| Crystal | Space group | Case | expt. | Method | Remark | Result |
|---|---|---|---|---|---|---|
| zircon-type ScVO4 | I41/amd | - | optical gap 3.49 eV (77 K, lowest band of the luminescence excitation spectrum) | r2SCAN0 | - | calculated VBM–CBM gap 5.29 eV |
| ScGeTe3 | P-31m, trigonal | on the lattice of ScSiTe3 | - | DD-r2SCANH | - | calculated direct gap Eg,dir 1.492 eV |
| SrCa2NAs | P4/mmm, tetragonal | - | - | PET-MAD-S 1.6+D3(BJ) (machine-learned potential) | - | volume per atom 22.6 A^3/atom |
| ordered Cs0.5Rb0.5MgSb | P4mm, tetragonal | - | - | PET-OMAD-S (machine-learned potential) | - | lowest ω_opt(Γ) (< 0 if imaginary) 57.28 cm-1 |
| GaBNSb | Cm, monoclinic | - | - | PBEsol | - | calculated VBM–CBM gap 0.00 eV |
| K3Sr3P2Sb | P-62m, hexagonal | - | - | PBEsol | doubtful: two programs disagree under PBEsol; without LO-TO splitting | highest phonon wavenumber at q = 0 (without LO–TO splitting) 211 cm-1 |
| TiMo7 | P4/mmm, tetragonal | -1% biaxial strain in the (001) plane | - | HISS | - | calculated VBM–CBM gap 0.00 eV |
| LuInV2O8 | I-4m2, tetragonal | - | - | HSE06 | - | lowest ω_opt(Γ) (< 0 if imaginary) 56.82 cm-1 |
| BiSb3S4F4 | Pm, monoclinic | - | - | HSE06+D3(BJ) | - | enthalpy of formation -1.25 eV per atom |
| CoAsS4 | C2/m, monoclinic | - | - | r2SCAN+rVV10 | - | unit-cell edge length a 11.42 Å; unit-cell parameter b 3.347 Å; lattice constant c 5.781 Å; volumetric mass density 4.000 g cm⁻³; average distance from each atom to its closest neighbor 2.268 Å; β (conventional cell) 100.1 degrees |
| SrPtWO6 | P312, trigonal | - | - | PET-OMat-S (machine-learned potential) | - | compression modulus 94 GPa |
| IrCu2Al3 | Cmmm, orthorhombic | - | - | r2SCAN+rVV10 | - | near-Fermi-level density of states (DOS, window half-width ≈ 0.2 eV) 0.219 states/eV per atom |
| Sr2BN2Cl | R-3m, rhombohedral | - | - | HSE06 | - | calculated VBM–CBM gap 3.44 eV |
| Ta2Pt3 | Fmmm, orthorhombic | - | - | vdW-DF2 | - | volume per atom 17.8 A^3/atom |
| BaCdBO3F | P-6, hexagonal | on the lattice of BaZnBO3F | - | r2SCAN | - | calculated direct gap Eg,dir 4.305 eV |
| InGa3Te2S2 | P3m1 | +2.25% shear strain between [1-100] and [11-20] | - | r2SCAN+D3(BJ) | - | energy difference ΔE with respect to the unstrained lattice 1.277 meV atom⁻¹; shear component of the stress tensor 0.676 GPa |
| Sc6TaSbO2 | Fm-3m, cubic | on the lattice of Sc6TaNbO2 | - | HSE06 | - | calculated VBM–CBM gap 0.00 eV |
| B3AlP3As | Amm2, orthorhombic | - | - | GFN1-xTB (tight binding) | - | calculated VBM–CBM gap 0.00 eV |
| Nb3WO8 | Pm-3m, cubic | - | - | SevenNet-l3i5 (machine-learned potential) | - | volume per atom 10.7 A^3/atom |
| In3PSb2 | P3m1, trigonal | - | - | r2SCAN+SOC | - | enthalpy of formation -0.24 eV per atom |
| Sn7Ge3PbSi | P3m1, trigonal | at 4.5 GPa | - | PET-OMat-S (machine-learned potential) | - | volume per atom 29.6 A^3/atom |
| CaZn2GaSi | I-4m2, tetragonal | - | - | GAM | - | enthalpy of formation 0.01 eV per atom |
| HgHfCl6 | R-3 | +3% uniaxial strain along [0001] | - | r2SCAN | - | lowest ω_opt(Γ) (< 0 if imaginary) 44.84 cm-1; mean electronic dielectric constant ε∞ 4.085; directionally averaged long-wavelength refractive index 2.021; ne − no 0.077 |
| ordered Sn0.5Ge0.4Si0.1 | R3m, rhombohedral | - | - | rSCAN | - | near-Fermi-level density of states (DOS, window half-width ≈ 0.2 eV) 0.104 states/eV per atom |